Simulation summary

Q: What does rev-vdW-DF2 give for arsenic on the tellurium site (AsTe) (next to 3 Ge and 3 Sc) in ScGe₂SbTe₅ in P3m1 (1 in 20)?
A: The calculated largest spacing between adjacent energy levels near the Fermi level is 0.328 eV and the calculated energy of the lowest unoccupied state relative to the highest occupied state is 0.000 eV.

Task: estimate the GGA-PBE result for the (11-20) surface plane of MgPbSSe in R3m (6.1 Å film).
Answer: IP 4.57 eV

Task: estimate the GGA-PBE result for the (10-10) surface plane of MoAl₅ in P6₃22 (8.5 Å film).
Answer: nearest-neighbor distance averaged over all atoms 2.677 angstrom, film thickness measured between the outermost atomic centers 7.140 angstrom and closest atom–atom distance 2.609 angstrom

Q: What does HSE06+D3(BJ) give for B3 AgCl?
A: The calculated E_g is 2.72 eV.
As measured, AgCl (phase not stated) has a band gap of 3.3 eV (single crystal, 4.2 K, indirect).

Q: What does EAM (force field) give for the (10-10) surface plane of Fe₃Co₃NiPd₂ in P31m (11.5 Å film)?
A: The specific surface energy is 1.90 J m⁻².

Q: What does GFN1-xTB (tight binding) give for Ge3Si7C2 in Cm?
A: The polycrystalline shear wave velocity is 3.929 km s⁻¹ and the Debye characteristic temperature from elastic data is 494.5 K.

Q: What does LAK give for rhombohedral perovskite LaAlO₃?
A: The volume per atom is 11.1 Å3/atom.
Measurements on LaAlO3 (R-3c) find a volume of 11.05 Å³/atom (diffraction).

Task: estimate the r²SCAN result for the (010) surface of In3Ga2P4As in Imm2 (6.1 Å film).
Answer: IP 5.12 eV

Q: What does LDA give for Cu₂WS₂Se₂ in Fmm2?
A: The calculated min. direct gap is 1.303 eV.

Q: What does GGA-PBEsol give for RuTi in R-3m?
A: The density of states within about 0.4 eV of the Fermi energy is 0.283 states/eV per atom, the direction-averaged Drude plasma frequency is 4.984 eV, the basal-plane Drude plasma energy ħω_p is 4.995 eV, the ω_p ∥ c is 4.961 eV, the directionally averaged resistivity–mean free path product is 14.46 10⁻¹⁶ Ω m² and the basal-plane ρλ is 14.39 10⁻¹⁶ Ω m².

Q: What does MACE-MPA-0 (machine-learned potential) give for a free-standing 2D crystal of MgGeTi₂O₆ (remark: doubtful: the cell and its end members may not have kept one structure)?
A: The E_mix (reference: GeTiO₃ and MgTiO₃ sheets of the same type) is -38.50 meV atom⁻¹.

Q: What does PBE0 give for the neutral phosphorus self-interstitial (Pᵢ) in InGa₃Al₂P₆ in P1 (24-atom cell) (remark: doubtful)?
A: The cell spin magnetic moment is 0.500 Bohr magnetons and the maximum atom-resolved spin moment is 0.106 Bohr magnetons.

Q: What does PBE+D3(BJ) give for zirconium on the titanium site (ZrTi) (site 1 of 2) in LiTi₃S₆ in P-3m1 (1 in 12)?
A: The cell length a is 3.387 angstrom, the c lattice constant is 17.19 angstrom, the average of the 6 shortest interatomic distances from the doping site is 2.521 angstrom and the relative change in mean atomic volume is 1.472 %.

Q: What does r2SCAN+D4 give for C substituting for N in Li2PNO2 in Cmc21 (12.5% C)?
A: The cell spin magnetic moment is 1 Bohr magnetons and the maximum atom-resolved spin moment is 0.370 Bohr magnetons.

Q: What does GGA-PBEsol give for ZrNiAl in P-62m?
A: The cell length a is 6.814 angstrom, the c lattice constant is 3.487 angstrom, the ρ is 6.285 g/cc, the nearest-neighbor distance averaged over all atoms is 2.560 angstrom and the closest atom–atom distance is 2.431 angstrom.
Experimentally, ZrNiAl (P-62m) has a = 6.915 Å (X-ray diffraction).

Task: estimate the GGA-PBEsol result for Mg₂TiGeO₆ in R3.
Answer: static k value 17.4